crystal  space group  case  functional  remark  result  lab value
ScZr5Ru4  P4/mmm  Hf substituting for Zr (site 3 of 3), 1 in 20  r2SCAN+SOC  doubtful: it includes the strain energy of another functional's geometry  substitution energy -0.3 eV  -
thenardite-type Cd2SiO4(001) surface  -  5.9 Å thick film  HSE06  -  mean nearest-neighbour distance 1.819 Å; geometric slab thickness excluding atomic radii 4.591 Å; shortest interatomic distance d_min 1.637 Å  -
CuAlSSe  I212121, #24  gallium atom occupying an aluminum lattice site, 1 in every 8 substituted  r2SCAN+rVV10  -  substitution energy 0.9 eV  -
MgGa12(001) surface  Im-3, #204  11.6 Å thick film  PBEsol  -  WF 4.2 eV  -
ScHf3Zr2  P-62m, #189  neutral zirconium vacancy, 48 atoms per supercell  PBEsol  -  mean density of states in a window of roughly ±0.4 eV centred on EF 0.962 states/eV per atom  -
HfMnIr2  Fm-3m, #225  -  PBEsol  -  electron spin polarization in an energy window around EF -15.29 %; maximum site-projected spin moment 3.872 μ_B  -
Pt2Si  P31m, #157  lead atom occupying a silicon lattice site (9-fold site), 1 in every 9 substituted  HSE06  -  mean density of states in a window of roughly ±0.4 eV centred on EF 0.141 states/eV per atom  -
BaMgGe  P213  (110) surface, 5.1 Å film  vdW-DF-C09  -  electron affinity (EA) 1.2 eV  -
Ti2TaMoAl8  Pm  -  r2SCAN  -  theoretical bandgap energy 0.0 eV  -
wurtzite-derived Mg2PN3  -  cadmium atom occupying a phosphorus lattice site, with 25% cadmium  DD-r2SCANH  -  theoretical max. energy gap near EF 2.454 eV; net magnetic moment of the simulation cell (spin only) 3 μ_B; maximum site-projected spin moment 0.793 μ_B  undoped Mg2PN3 (Cmc21): optical gap = 5.0 eV (at an unstated temperature, by diffuse reflectance spectroscopy)
Ag2PbSnCl6  R3, #146  zinc atom occupying a silver lattice site (site 2 of 2), with 25% zinc  HSE06  -  theoretical max. energy gap near EF 3.482 eV; theoretical energy gap between occupied and unoccupied states 0.000 eV  -
anticotunnite Li2O(001) surface  -  14.6 Å thick film  r2SCAN  -  ionization potential (IP) 4.0 eV  -
Rb4AuI2Cl  P2/m, #10  selenium atom occupying a chlorine lattice site, 1 in every 4 substituted  revM11  doubtful: differences from other cells or methods may come from unequal k-meshes, smearings or other settings  maximum site-projected spin moment 0.524 μ_B  -
TaNbN2  P-3m1, #164  oxygen atom occupying a nitrogen lattice site (next to 6 Ta), with 16.7% oxygen  LDA (VWN)  -  mean density of states in a window of roughly ±0.4 eV centred on EF 0.346 states/eV per atom  -
Cs2CdS2  Ibam  neutral S interstitial, 50-atom cell, from the pure elements  MACE-MPA-0 (machine-learned potential)  -  energy of formation 0.2 eV  -
Sn5Ge10Si  P3m1, #156  neutral tin vacancy (site 4 of 5), 48-atom simulation cell, with respect to the elemental phases  LDA  doubtful  energy of formation 1.6 eV  -
ScPtNiSn(110) surface  F-43m, #216  9.0 Å thick film  SOGGA  -  WF 3.8 eV  -
Ag2TlAsS4(100) surface  I222, #23  10.0 Å thick film  LDA  doubtful: this method may have relaxed the cell to another structure than the given one  specific surface energy 0.3 J m⁻²  -
TaWN  P4/nmm, #129  -  OFR2  -  mean density of states in a window of roughly ±0.2 eV centred on EF 0.261 states/eV per atom  -
CuHg2BSe4  I-4  -  HSE06  -  theoretical max. energy gap near EF 0.762 eV; theoretical energy gap between occupied and unoccupied states 0.762 eV  -
Ga4P3Sb  R3m, #160  neutral gallium-on-phosphorus antisite defect (site 2 of 3), 32-atom simulation cell, with respect to the elemental phases  MS0  doubtful: it includes the strain energy of another functional's geometry  energy of formation 2.1 eV  -
ZrTeSe4  C2/m, #12  nanosheet, number of layers: 2  r2SCAN+D3(BJ)  -  ionization potential (IP) 5.7 eV  -
delafossite CuAlO2  R-3m, #166  titanium atom occupying an aluminum lattice site, 1 in every 16 substituted  r2SCAN  doubtful: the run may have ended in a false, metastable or unconverged electronic or spin state  maximum site-projected spin moment 0.735 μ_B  -
CrCu8  I4/mmm, #139  -  PBEsol  -  cell volume per atom 12 Å^3/atom  -
NiPS(010) surface  P21/c, #14  5.5 Å thick film  r2SCAN  -  mean nearest-neighbour distance 2.144 Å; geometric slab thickness excluding atomic radii 4.153 Å; shortest interatomic distance d_min 2.098 Å  -
SiAsS  -  neutral Si vacancy in a sheet, 36-atom cell  HSE12s  -  electron affinity (EA) 5.2 eV  -
CaMn2NP(100) surface  Cmcm, #63  3.6 Å thick film  PBEsol  -  mean density of states in a window of roughly ±0.2 eV centred on EF 0.628 states/eV per atom; electron spin polarization in an energy window around EF 1.07 %; maximum site-projected spin moment 1.690 μ_B  -
SrLa2Cu3Ag3  P-62m, #189  -  r2SCAN  -  mean density of states in a window of roughly ±0.4 eV centred on EF 0.602 states/eV per atom; alloy formation enthalpy from the P6/mmm parent compounds SrLa2Cu6 and SrLa2Ag6 20.88 meV per atom  -
B4P3N  Imm2, #44  -  GFN1-xTB (tight binding)  -  cell volume per atom 14 Å^3/atom  -
Al2B5N7  R3m  Zn substituting for B (site 2 of 5), 5% Zn  TASK  -  theoretical max. energy gap near EF 3.276 eV; theoretical energy gap between occupied and unoccupied states 0.000 eV  -
RbLiCdS2  C2/m  -  r2SCAN  -  CBM effective mass 0.29 m₀  -
ZnSe(010) surface  Pmmn, #59  6.1 Å thick film  HSE06  -  electron affinity (EA) 3.5 eV  ZnSe (F-43m): electron affinity = 4.09 eV (approximate value)